First-principles data

r2SCAN meta-GGA predicts that the point defect S_Se in SnSe [I4/mmm] (1 in every 18 substituted) has a substitutional energy of -0.02 eV.
r2SCAN meta-GGA predicts that rhombohedral SmOF has a magnetic moment per atom of 1.67 μB/atom.
GGA-PBEsol gives Zn substituting for Cu (7-fold site) in SrHfCu4Al2 [P-6m2] (1 in 16) a substitutional energy of -0.06 eV.
HSE06 hybrid DFT predicts that Hg2Mg2STe3 [Cm] has a theoretical bandgap of 0.29 eV.
WC predicts that InTe(101) surface [I4/mcm] (film thickness 5.4 Å) (remark: doubtful: it includes the strain energy of another functional's geometry) has a surface formation energy of 0.25 J/m^2.
Measurements on bulk PbS0.5Se0.5 (alloy, Fm-3m) find a band gap of 0.33 eV (300 K). HSE06 hybrid DFT gives the (110) surface of Pb2SSe [I41/amd] (4.2 Å film) a theoretical bandgap of 2.27 eV.
r2SCAN meta-GGA gives Au13Pd3 [Amm2] a density of electronic states g(E) within roughly 0.4 eV on either side of the Fermi level of 0.282 states/eV per atom.
r2SCAN meta-GGA predicts that Al substituting for Hg (site 3 of 3) in Hg3Zn5S6Se2 [P3m1] (1 in 9) has a cell length a of 3.952 Å, a unit-cell parameter c of 26.59 Å, a mean dopant-site bond length (CN = 4) of 2.362 Å and a relative change in volume per atom of -0.342 %.
MS0 gives Y2N [R-3m] a theoretical bandgap of 0.00 eV.
r2SCAN meta-GGA gives GaAl3HgSb4Te [Pm] a me* of 0.08 m₀.
GGA-PBEsol predicts that the point defect Pt_Ga in D019 GaFe3 (1 in every 6 substituted) has a cell length a of 5.091 Å, a unit-cell parameter c of 4.102 Å, a mean dopant-site bond length (CN = 12) of 2.567 Å and a relative change in volume per atom of -0.250 %.
EAM (force field) gives MoTa3(101) surface [P4/nmm] (film thickness 9.4 Å) a surface formation energy of 2.44 J/m^2.
r²SCAN+SOC predicts that ZnAuGe(110) surface [F-43m] (film thickness 4.3 Å) (remark: doubtful) has a density of electronic states g(E) within roughly 0.2 eV on either side of the Fermi level of 0.416 states/eV per atom.
GGA-PBEsol gives the neutral point defect O_i in Ni3RuSi4 [R3] (32 atoms per supercell, pure elements as reference) (remark: doubtful: this method may have relaxed the cell to another structure than the given one) an E_f of -0.32 eV.
PET-OMat-S (machine-learned potential) predicts that PrCsS2(11-20) surface [R-3m] (film thickness 4.2 Å) has a surface formation energy of 0.36 J/m^2.
r²SCAN+rVV10 gives the neutral point defect V_Pt (site 1 of 3) in Pt3Sn2S3Se7 [P3m1] (calculated in a cell of 45 atoms) an average outward breathing displacement of the defect's nearest neighbours of 0.137 Å and a maximum host-atom displacement of 0.365 Å.